| Formula | Space group | System | Method | Remark | Result | experiment |
|---|---|---|---|---|---|---|
| hexagonal MgGa5 | P-6m2 | - | PBEsol | - | cell volume per atom 18.2 Å^3/atom | - |
| cubic MgAgAuSn | F-43m | - | PBE | doubtful: it includes the strain energy of another functional's geometry | heat of formation -0.12 eV/atom | - |
| rock-salt NaBr | - | - | r²SCAN+D3(BJ) | without LO-TO splitting | highest phonon wavenumber at q = 0 (without LO–TO splitting) 152 cm^-1 | NaBr (Fm-3m): highest zone-centre phonon 135 cm⁻¹ (film, far-infrared transmission) |
| monoclinic SbSn2 | P2 | - | PBE | - | calculated Eg 0.00 eV | - |
| orthorhombic CoPt3Cu3 | Imm2 | - | EAM (force field) | - | Voigt–Reuss–Hill shear modulus 46.09 GPa; Young's modulus (Voigt–Reuss–Hill average) 127.0 GPa; Hill-averaged Poisson ratio 0.378; longitudinal sound speed in the polycrystalline material 3.913 km/s; polycrystalline transverse sound velocity 1.735 km/s; Debye temperature from elastic constants 248.4 K | - |
| orthorhombic MnNiCl4 | Cmmm | - | PBE | - | lowest q = 0 optical phonon frequency ν_opt (minus sign if imaginary) 35.15 cm^-1 | - |
| tetragonal GaAl2 | I4/mmm | +1.6% uniaxial strain parallel to [100] | SCAN | - | calculated Eg 0.00 eV | - |
| LiCrPBr | P3m1 | +4.5% biaxial strain in the (0001) plane | HSE06 | - | calculated Eg 1.02 eV | - |
| Co3NiCu4 | C2 | - | PBEsol | - | lattice constant a 4.983 Å; b 9.896 Å; cell parameter along the c axis 4.309 Å; calculated density 9.372 g/cm^3; ⟨dNN⟩ 2.455 Å; conventional unit cell angle β 125.3 ° | - |
| tetragonal PbAl2TiO6 | I-42m | at 20 gigapascals | PBE | - | relative change in volume ΔV/V0 -9.551 % | - |
| monoclinic TiNbVSi6 | P2 | - | PBEsol | - | cell volume per atom 13.6 Å^3/atom | - |
| monoclinic SrLa2SnO6 | P21/c | at 3 gigapascals | PBEsol | - | lattice constant a 8.948 Å; b 5.623 Å; cell parameter along the c axis 5.964 Å; calculated density 6.421 g/cm^3; ⟨dNN⟩ 2.159 Å; shortest La–X distance (X in the first shell) 2.230 Å | - |
| orthorhombic Cd2ZnS2Se | Imm2 | - | PET-OMAD-S (machine-learned potential) | - | cell volume per atom 23.9 Å^3/atom | - |
| Tm3Cr7Si2 | P63/mmc | - | PBE | - | heat of formation -0.02 eV/atom | - |
| orthorhombic Sc4Ir2InAl | Pmmm | - | PET-OMat-S (machine-learned potential) | - | Voigt–Reuss–Hill shear modulus 41.99 GPa; Young's modulus (Voigt–Reuss–Hill average) 110.4 GPa | - |
| rhombohedral Cs4MnAs2Cl12 | R-3m | - | PBEsol | - | lowest q = 0 optical phonon frequency ν_opt (minus sign if imaginary) 36.94 cm^-1 | - |
| hexagonal MnBi | P63/mmc | - | revTPSS | - | total magnetic moment per atom 1.75 Bohr magnetons per atom | saturation moment per atom 1.98 μB (0 K) |
| orthorhombic Ga3PAs2 | Pmm2 | - | HSE06@PBE | - | calculated Eg 1.74 eV | - |
| In2SeS | - | free-standing 2D crystal | PBE | - | calculated Eg 1.56 eV | - |
| orthorhombic Sr2ScNbO6 | Amm2 | (010) biaxial strain, ε = -1.5% | MACE-MPA-0 (machine-learned potential) | - | cell volume per atom 13.7 Å^3/atom | - |
| In2Si2O7 | C2/m | - | PBE | - | cell volume per atom 12.4 Å^3/atom | volume 11.89 Å³/atom (300 K, diffraction) |
| L21 MnFe2Al | - | - | AM05 | doubtful | density of states within about 0.2 eV of the Fermi energy 0.546 states/eV per atom; spin polarization near EF 84.12 % | - |
| CuFeSe2 | P3m1 | +0.75% biaxial strain in the (0001) plane | PBE | - | calculated Eg 0.00 eV | - |
| cubic CaSi2 | P4332 | - | PBE | - | Voigt–Reuss–Hill shear modulus 20.05 GPa; Young's modulus (Voigt–Reuss–Hill average) 54.38 GPa; elastic stiffness coefficient c11 74.08 GPa; elastic stiffness coefficient c12 57.24 GPa; elastic stiffness coefficient c44 35.39 GPa; Hill-averaged Poisson ratio 0.356 | - |
| B1 ZrN | - | (001) biaxial strain, ε = +0.75% | PBE | - | cell volume per atom 12.3 Å^3/atom | unstrained ZrN (Fm-3m): volume 11.99 Å³/atom (diffraction) |
| hexagonal Al2SeS | P-6m2 | (0001) biaxial strain, ε = -2.4% | LDA | - | total energy per atom referenced to zero strain 11.03 meV per atom; average in-plane stress (σxx + σyy)/2 (tensile > 0) -3.405 GPa | - |
| rhombohedral NbSiC2 | R3m | - | PET-OMat-S (machine-learned potential) | without LO-TO splitting | highest phonon wavenumber at q = 0 (without LO–TO splitting) 703 cm^-1 | - |
| tetragonal Sr3HfTi2O9 | P4/mmm | -1.2% uniaxial strain parallel to [001] | r2SCAN | - | calculated minimum direct band gap 2.600 eV | - |
| tetragonal InAuO | P4/mmm | - | PBE | - | density of states within about 0.2 eV of the Fermi energy 0.316 states/eV per atom; average band velocity magnitude at EF 5.170 10⁵ m/s | - |
| monoclinic CuSbBr4 | P2/m | - | GW (G0W0@LDA) | - | calculated minimum direct band gap 1.446 eV | - |
| Na2I3 | R-3c | at 8 GPa | AM05 | - | cell volume per atom 27.6 Å^3/atom | - |
| rhombohedral Al4PAs3 | R3m | (0001) biaxial strain, ε = +3% | PBEsol | - | ε(0) 11.8 | - |